Task: estimate the PBEsol result for monoclinic AlCaGaMg5 (space group C2/c).
Answer: atomic volume 23.1 A^3/atom

Task: estimate the MACE-MPA-0 (machine-learned potential) result for cubic AsNp4P3 (space group Im-3m).
Answer: atomic volume 19.8 A^3/atom

Task: estimate the HISS result for monoclinic CoGe2NiTiZr (space group Pm).
Answer: atomic volume 14.3 A^3/atom

Q: What does PBEsol give for rhombohedral Ga6Ge5La3Si (space group R3)?
A: The atomic volume is 22.0 A^3/atom.

Task: estimate the PBEsol result for monoclinic Ca2Ir2La3 (space group C2/m).
Answer: atomic volume 28.8 A^3/atom

Task: estimate the PBEsol result for monoclinic As3In4P (space group Cm).
Answer: atomic volume 27.5 A^3/atom

Task: estimate the r2SCAN result for cubic AuZn2Zr (space group F-43m).
Answer: atomic volume 16.9 A^3/atom

Q: What does PET-MAD-S 1.6 (machine-learned potential) give for TiCuSb (space group I4/mmm)?
A: The atomic volume is 17.1 A^3/atom.

Task: estimate the GFN1-xTB (tight binding) result for orthorhombic NTiV (space group Cmmm).
Answer: atomic volume 10.5 A^3/atom

Task: estimate the PBEsol result for tetragonal Sn2TmZn (space group P4/nmm).
Answer: atomic volume 22.3 A^3/atom

Task: estimate the r2SCAN result for Mo2Mn3Co (space group R-3m).
Answer: atomic volume 12.0 A^3/atom

Q: What does r2SCAN give for triclinic Cu4SeSi2Te5 (space group P1)?
A: The atomic volume is 25.1 A^3/atom.

When Cu2Mg (Fd-3m) is measured, the volume is 14.42 Å³/atom (diffraction).
Task: estimate the EAM (force field) result for hexagonal Cu2Mg (space group P6_3/mmc).
Answer: atomic volume 15.2 A^3/atom

Q: What does HSE06 give for orthorhombic Ag2BaZn2 (space group Fmmm)?
A: The atomic volume is 24.1 A^3/atom.

Q: What does PBEsol give for Au3Ag2Sn2 (space group C2/m)?
A: The atomic volume is 19.0 A^3/atom.

Q: What does r2SCAN give for monoclinic Co2Ni3Pt5 (space group C2/m)?
A: The atomic volume is 13.2 A^3/atom.